DFT results

HSE06 predicts that triclinic Sn2P2O7 has a calculated band gap Eg of 4.07 eV.
HSE06 gives KCdCrF6 [P-31c] a calculated band gap Eg of 5.63 eV.
r2SCAN+rVV10 gives UCs2Se3 [Cmcm, orthorhombic] a calculated band gap Eg of 0.78 eV.
r2SCAN+rVV10 gives C12H12I3N2Sb [P-1, triclinic] a calculated band gap Eg of 2.34 eV.
HSE06 predicts that PtBiTe [P213, cubic] has a calculated band gap Eg of 0.00 eV. Measurements on PtBiTe (pyrite type) find a band gap of 0 eV (a metal, no gap).
r2SCAN+U gives HgCuBaF6 [C2, monoclinic] a calculated band gap Eg of 3.60 eV.
HSE06 predicts that Nd3O7P [C2/m, monoclinic] (remark: 4f levels left out) has a calculated band gap Eg of 5.60 eV.
HSE06 gives CsCdAlCl6 [P312] a calculated band gap Eg of 5.72 eV.
HSE06 gives Na4ThNp3S8 [R-3m] a calculated band gap Eg of 0.00 eV.
HSE06 gives Pr2Be2GeO7 [P-421m] (remark: 4f levels left out) a calculated band gap Eg of 6.09 eV.
HSE06 gives AuKF5 [P-1, triclinic] a calculated band gap Eg of 3.42 eV.
r2SCAN predicts that CsBrF4 [C2/c, monoclinic] has a calculated band gap Eg of 4.05 eV.
r2SCAN gives Ba2PaIrS6 [Fm-3m] a calculated band gap Eg of 1.37 eV.
HSE06 predicts that Rb3Cs2Br3F2 [I4/mmm, tetragonal] has a calculated band gap Eg of 5.23 eV.
HSE06 predicts that Li2PdNpO6 [R3] has a calculated band gap Eg of 2.35 eV.
GW (G0W0@r2SCAN) predicts that V3O7P [R3m, rhombohedral] has a calculated band gap Eg of 1.63 eV.
HSE06 predicts that RhFeCo2Se6 [R3, rhombohedral] has a calculated band gap Eg of 0.00 eV.
HSE06 gives NaRbSe [P4/nmm, tetragonal] a calculated band gap Eg of 2.97 eV.
HSE06 gives ZrUPN2 [P3m1, trigonal] a calculated band gap Eg of 0.00 eV.
HSE06 gives scheelite CrHoO4 (remark: 4f levels left out) a calculated band gap Eg of 2.17 eV.
HSE06 predicts that IrMnCuS4 [Imma, orthorhombic] has a calculated band gap Eg of 0.00 eV.
HSE06 gives Ti3Ni3PdAs4 [Pm] a calculated band gap Eg of 0.00 eV.
r2SCAN gives Ga2Pd2ScLa [P-3m1, trigonal] a calculated band gap Eg of 0.00 eV.
r2SCAN gives Li2GeTeO6 [R3, rhombohedral] a calculated band gap Eg of 4.10 eV. Experiment gives Li2GeTeO6 (R3) a band gap of 4.65 eV (powder, diffuse reflectance).